First-principles data

Within DFT (PBE), Pt2NCl [P-4m2, No. 115] (+0.8% isotropic strain within the (001) plane) is found to have a mean atomic volume of 16 A^3/atom.

Within PET-OMat-S (machine-learned potential), CdMgGe2P4 [I-4, No. 82] (+2.4% isotropic strain within the (001) plane) is found to have a mean atomic volume of 23 A^3/atom.

Hg3Zn3Se2Te4 [P3m1, No. 156] was studied in Stillinger-Weber (force field), where its mean atomic volume equals 29 A^3/atom.

Within DFT (PBE), 6H-zinc monosulfide [P63mc, No. 186] is found to have a mean atomic volume of 20 A^3/atom. Measurements on ZnS (10-layer polytype, P63mc) find a volume of 19.76 Å³/atom (diffraction).

Within r2SCAN meta-GGA, Zn2NaBO3F2 [R32, No. 155] (at p = 5 GPa) is found to have a mean atomic volume of 11 A^3/atom.

Within MACE-MPA-0 (machine-learned potential), Sc2GeTiO7 [Cm, No. 8] is found to have a mean atomic volume of 13 A^3/atom.

Within DFT (PBEsol), In7P4As3 [Cm, No. 8] is found to have a mean atomic volume of 27 A^3/atom.

NbVO4 [P-4m2, No. 115] was studied in SCAN, where its mean atomic volume equals 10 A^3/atom.

In4Ag3 [I4/mmm, No. 139] (uniaxial strain ∥ [001]: -1.5%) was studied in DFT (PBEsol), where its mean atomic volume equals 21 A^3/atom.

Within PET-MAD-S 1.6 (machine-learned potential), HfWO4 [P4/mmm] (+2% biaxial strain in the (110) plane) is found to have a mean atomic volume of 11 A^3/atom.

Within DFT-LDA, MgCd2STe2 [Imm2] (+1% biaxial strain in the (100) plane) is found to have a mean atomic volume of 29 A^3/atom.

Within PET-OMat-S (machine-learned potential), CaSO4 (anhydrous calcium sulfate) [F-43m, No. 216] is found to have a mean atomic volume of 26 A^3/atom. When CaSO4 (Cmcm) is measured, the volume is 12.72 Å³/atom (diffraction).

Within MACE-MPA-0 (machine-learned potential), Al3CuNi2 [Pm, No. 6] (+1.5% isotropic strain within the (100) plane) is found to have a mean atomic volume of 13 A^3/atom.

Within r2SCAN+SOC, Al3Ti3C5 [P63/mmc, No. 194] is found to have a mean atomic volume of 11 A^3/atom.

SnCeSr2O6 [P4/mmm, No. 123] (at p = 9 GPa) was studied in DFT (PBEsol), where its mean atomic volume equals 14 A^3/atom.

Nd2Mn12P7 [P-3] was studied in DFT (PBE), where its mean atomic volume equals 13 A^3/atom.

Within r2SCAN meta-GGA, Ga3AlLi4O8 [P1, No. 1] (-1.2% isotropic strain within the (001) plane) is found to have a mean atomic volume of 10 A^3/atom.

Within DFT (PBE), V2RhPd2Ga [P-3m1] is found to have a mean atomic volume of 15 A^3/atom.

VNbTa2O10 [Pm, No. 6] (+2% isotropic strain within the (100) plane) was studied in DFT (PBE), where its mean atomic volume equals 14 A^3/atom.

Within DFT (PBEsol), AlPtMo3Nb3 [Pmm2, No. 25] is found to have a mean atomic volume of 16 A^3/atom.

YScN2 [P4/mmm] was studied in DFT (PBEsol), where its mean atomic volume equals 13 A^3/atom.

AlZnScO4 [R3m, No. 160] was studied in r2SCAN meta-GGA, where its mean atomic volume equals 11 A^3/atom.

GaInSb2 [P3m1, No. 156] (-1% isotropic strain within the (10-10) plane) was studied in DFT-LDA, where its mean atomic volume equals 30 A^3/atom.

NiCo3Fe2 [P3m1, No. 156] (+3% isotropic strain within the (11-20) plane) was studied in DFT (PBE), where its mean atomic volume equals 12 A^3/atom.